Computed values

compound; symmetry; system; functional; calculated electronic band gap [eV]; measured
Ga2TeSe; P3m1; -; GW (G0W0@PBE); 1.21; GaTe0.5Se0.5 (alloy, monoclinic, C2/m): band gap = 1.8 eV (nanostructure, photoluminescence)
TiSSe; -; sheet, on the lattice of HfSSe; DFT-HSE06; 0.93; -
YBaCuFeO5; P4mm, no. 99; under biaxial strain of -1% in the (001) plane; DFT-PBE; 0.00; -
CsI; Fm-3m; +1% biaxial strain in the (111) plane; GW (G0W0@PBE); 5.95; unstrained CsI (CsCl type, Pm-3m): band gap = 6.1 eV
TiSiO4; P2, no. 3; +1.6% [010] uniaxial strain, lateral dimensions fixed; revPBE; 4.03; -
Mg2SiO4; I4/mmm, no. 139; at p = 10 GPa; GW (G0W0@PBE); 6.29; Mg2SiO4 (forsterite, Pnma) at ambient pressure: band gap = 7.8 eV
Fe2PtNi; C2/m, no. 12; -; DFT-r2SCAN; 0.00; -
4H-SiC; P6_3mc, no. 186; (11-20) biaxial strain, ε∥ = +2%, ε⊥ = 0; GW (G0W0@PBEsol); 2.86; unstrained SiC (4H, P63mc): band gap = 3.26 eV (300 K)
LuSiGeNbO8; I-4m2; -; DFT-r2SCAN; 3.34; -
MgWO4; I41/amd; -; TPSS; 4.51; MgWO4 (P2/c): optical gap = 4.17 eV (at an unstated temperature, by ultraviolet–visible spectroscopy, on a sample made by solid-state reaction)
Bi3Sb3SeS2Te6; -; 2D slab, strained +0.8% along both in-plane axes; PBE+D3(BJ); 0.83; -
SiGe; Cm, no. 8; -; DFT-HSE06; 1.10; Si0.5Ge0.5 (alloy, amorphous): optical gap = 1.43 eV (film, hydrogenated a-Si,Ge:H, about 50 at.% Ge, magnetron sputtered, Tauc plot)
Pb3S2Te; I4/mmm, no. 139; -1.5% [001] uniaxial strain, lateral dimensions fixed; HSEsol; 0.28; -
Sb; -; 2D slab, strained -1% along both in-plane axes; MS2; 0.00; -
SnGeSiN4; Cm; +0.5% biaxial strain in the (001) plane; PBE+D3(BJ); 1.23; -
Al2B2N3Sb; P3m1, no. 156; -; DFT (LDA); 0.00; -
SnGeO4; Cmmm; +1.6% uniaxial strain along [100]; GW (G0W0@PBE); 1.96; -
LiInF2; P4/mmm, no. 123; -; HSE06@PBE; 1.44; -
rock salt NaBr; -; at p = 2 GPa; DFT-HSE06; 5.55; NaBr (rock-salt, Fm-3m) at ambient pressure: band gap = 7.5 eV (approximate)
W3MoS4Se4; Pm, no. 6; +1.5% strain applied along the [010] axis; HSE06@PBE; 1.18; -
Ti2GaAl; Cmmm, no. 65; under biaxial strain of -1.5% in the (100) plane; DFT-PBEsol; 0.00; -
Ga2AlAs3; Imm2, no. 44; -; GLLB-SC; 1.72; -
Mg2SnGeO6; R3, no. 146; -; DFT-PBE; 2.69; -
Ga3AlAs4; Pmm2, no. 25; (100) biaxial strain, ε∥ = +2%, ε⊥ = 0; HSE06@PBE; 1.16; Ga0.75Al0.25As (alloy, F-43m): band gap = 1.81 eV (film, 300 K, direct, reflectivity)